Calculated properties

With DFT (LDA), we obtain for the (110) surface of HfNbC2 [P4/mmm] (4.6 Å film) a N(E) within ~0.2 eV of EF of 0.334 states/eV per atom.
With DFT-PBEsol, we obtain for BaSrF2ClI [No. 6] a cell parameter a of 7.998 Å, a unit-cell edge length b of 4.269 Å, a c of 8.561 Å and a lattice parameter β (conventional cell) of 90.05 °.
Calculations on substitutional Ti on the Hf site in MgHfB4 [No. 47] (25% Ti doping) with DFT-PBEsol yield a N(E) within ~0.4 eV of EF of 0.232 states/eV per atom.
With DFT-PBE, we obtain for a neutral Ni-on-Si antisite (next to 2 Co and 2 Ni) in Co3NiSi8 [No. 65] (24-atom supercell, referenced to the pure elements) (remark: doubtful: it includes the strain energy of another functional's geometry) a defect formation energy of 1.02 eV.
Calculations on the (11-20) face of TaNbAsP [No. 156] (6.7 Å thick) with MACE-MPA-0 (machine-learned potential) yield a surface energy γ of 1.88 J/m2.
With HSEsol, we obtain for a (001)-oriented film of InI (indium monoiodide) (approximately 12 Å thick, with Au on the outermost In sites) an E_vac − E_CBM of 4.33 eV.
Calculations on the (110) face of MnCo3 [No. 47] (8.1 Å thick) with vdW-DF yield a WF of 4.47 eV.
With PET-OMat-S (machine-learned potential), we obtain for K2BrCl [No. 123] an E_mix (ref. KCl and KBr, both Pm-3m) of 8.368 meV per atom.
Calculations on substitutional vanadium on the Ti site in HfTiS4 [No. 156] (site fraction 1/4) with rev-vdW-DF2 yield a substitutional energy of 1.71 eV.
With revPBE, we obtain for Cr2CO [No. 187] (remark: doubtful) a N(E) within ~0.2 eV of EF of 0.785 states/eV per atom and an average Fermi velocity of 3.469 10⁵ m/s.
Calculations on NbSi3C4 [No. 160] with PET-MAD-S 1.6 (machine-learned potential) yield a G_VRH of 127.3 GPa, a Hill-averaged Young's modulus of 316.1 GPa, a C11 of 413.6 GPa, a C12 of 85.10 GPa, a C13 of 92.65 GPa and a C33 of 468.7 GPa.
With DFT-PBE, we obtain for YSc2AlN4 [R3m] an average volume per atom of 11.5 Å^3/atom.
Calculations on the (11-20) face of GaAlN2 [No. 156] (6.2 Å thick) with DFT (LDA) yield a calculated energy gap of 2.30 eV.
Calculations on B4 magnesium monoxide with DFT-PBE (remark: doubtful: it includes the strain energy of another functional's geometry) yield a ΔEf of -2.45 eV atom⁻¹. Experimentally, MgO (Fm-3m) has a formation enthalpy of -601.7 kJ/mol, or -3.118 eV/atom (298 K, Kubaschewski thermochemical tables).
Calculations on substitutional Pd on the Ru site in Ru2IrAg [No. 47] (6.25% Pd doping) with DFT-PBE yield a N(E) within ~0.4 eV of EF of 1.189 states/eV per atom.
Calculations on Ni3Fe [No. 139] with PET-OMat-S (machine-learned potential) yield an average volume per atom of 11.0 Å^3/atom. Experimentally, Ni3Fe (Pm-3m) has a volume of 11.14 Å³/atom (diffraction).
Calculations on the (11-20) face of CdHgTe2 [No. 156] (4.6 Å thick) with DFT-PBEsol yield a calculated energy gap of 1.92 eV.
Calculations on a neutral W vacancy in a sheet of WS2 (36-atom cell, S-rich) with DFT-PBE yield a defect formation energy of 4.01 eV.
Calculations on a 2D sheet of InSe (indium(II) selenide) [No. 160] (N = 3 layers) with PBE0@PBE yield an E_vac − E_CBM of 4.17 eV. In the lab, InSe (layered, R3m) shows an electron affinity of 4.45 eV (few layers).
Calculations on a (100)-oriented film of ZrO2 (zirconium oxide) (approximately 10 Å thick, with S on the outermost O sites) with DFT-PBEsol yield an average nearest-neighbor distance of 2.109 Å, a distance between the outermost atomic planes of 10.97 Å and a nearest-neighbor distance between a substituted site and the rest of the film of 2.419 Å.
With rev-vdW-DF2, we obtain for the (110) surface of GaSnTe2 [P4/mmm] (12.2 Å film) a calculated energy gap of 0.00 eV.
With DFT-r2SCAN, we obtain for Mn2CoPd [P4/mmm] a N(E) within ~0.2 eV of EF of 0.340 states/eV per atom, an average Fermi velocity of 5.108 10⁵ m/s, a spin polarization around the Fermi energy of 37.71 % and a largest atomic spin magnetic moment of 3.673 μB.
Calculations on the (110) face of NbN (niobium(III) nitride) [No. 109] (7.2 Å thick) with DFT-PBE yield a surface energy γ of 2.72 J/m2.
Calculations on substitutional I on the Te site (site 4 of 4) in Sc4GeTe7 [No. 164] (site fraction 1/21) with rev-vdW-DF2 (remark: doubtful: the moment doesn't fit the electron count, so bands are partly filled on this k-mesh) yield a total magnetization of the cell of 0.625 μB and a largest atomic spin magnetic moment of 0.061 μB.